Simulation summary

Q: What does PBE0@PBE give for WO2Br2 [Pmma] (uniaxial strain ε = +1% along [100])?
A: The theoretical Eg is 2.40 eV.

When unstrained BaZrO3 (Pm-3m) is measured, the volume is 14.73 Å³/atom (diffraction).
Task: estimate the LDA result for cubic BaZrO3 [Pm-3m] (-0.8% uniaxial strain along [111]).
Answer: volume per atom 14.4 Å3/atom

Q: What does PET-OMAD-S+D3(BJ) (machine-learned potential) give for a nanosheet of As2Te3?
A: The ΔEf is 0.20 eV atom⁻¹.

Q: What does PBE give for CuFePCl [Pmm2] (remark: doubtful: it includes the strain energy of another functional's geometry)?
A: The ΔEf is -0.09 eV atom⁻¹.